1. AlB3N4 [#156], -2% biaxial strain in the (11-20) plane: HSE06 calculated band gap 4.9 eV
2. ScAlN2 [#123], +2% uniaxial strain along [100]: PET-OMat-S (machine-learned potential) energy relative to the unstrained cell 4.920 meV/atom, uniaxial stress, positive in tension 7.719 GPa
3. chalcopyrite CuAlS2 [I-42d]: PBE volume 19 Å³ per atom; vs lab value: volume = 18.38 Å³/atom (diffraction)
4. HfTi2VO8 [#8]: PBE calculated band gap 0.2 eV
5. ZrMoSe8 [#89]: SevenNet-l3i5 (machine-learned potential) lowest optical phonon at the zone centre (negative if imaginary) 43.76 cm⁻¹
6. rock-salt SrSe [#225], +3% biaxial strain in the (001) plane: LDA lowest optical phonon at the zone centre (negative if imaginary) 113.4 cm⁻¹, mean electronic relative permittivity 5.425, long-wavelength refractive index (mean over directions) 2.329, birefringence (extraordinary less ordinary index) 0.018; vs lab value: unstrained SrSe (Fm-3m): electronic permittivity = 4.24, refractive index = 2.252 (at 540 nm)
7. TiSnSe4 [#74], -2.25% biaxial strain in the (001) plane: PBEsol density of states within about 0.4 eV of the Fermi level 0.355 states/eV per atom, energy relative to the unstrained cell 6.652 meV/atom, mean in-plane stress, positive in tension -1.944 GPa
8. SnWO5 [#6], +3% shear strain between [001] and [010]: PBEsol (remark: doubtful: the cells may differ in a second way, such as a distortion that only some of them made, so their differences needn't come from the stated change) calculated smallest direct gap 1.184 eV
9. TaNbO5 [#6], +1% uniaxial strain along [001]: PET-OMat-S (machine-learned potential) volume 14 Å³ per atom
10. VMn [Pm-3m], +1.8% shear strain between [001] and [110]: PBEsol mean Fermi velocity 5.064 10⁵ m/s, energy relative to the unstrained cell 1.223 meV/atom, shear stress 1.844 GPa
11. SnGe2Se3 [#8], -1.6% biaxial strain in the (001) plane: PBE lattice constant a 17.77 Å, lattice constant b 4.001 Å, lattice constant c 4.314 Å, density 5.524 g/cm³, mean distance to the nearest neighbour 2.699 Å, shortest distance from Se to its first shell of neighbours 2.644 Å
12. rock-salt AgI: LDA (remark: doubtful: it includes the strain energy of another functional's geometry) energy relative to the P4/nmm structure 44.08 meV/atom
13. PdSeS [P21/c], -1.6% biaxial strain in the (010) plane: PBEsol longest distance from Pd to its first shell of neighbours 2.422 Å, strain normal to the (010) plane 3.425 %
14. V2SSe3 [P3m1], on the lattice of W2SSe3: r2SCAN magnetic moment 0.3 μB per atom
15. ScBi2FeO6 [R3]: LAK (remark: doubtful: it includes the strain energy of another functional's geometry) formation energy -2.1 eV per atom
16. Ta3NbCN3 [Cm], at 6 GPa: PBEsol density of states within about 0.2 eV of the Fermi level 0.304 states/eV per atom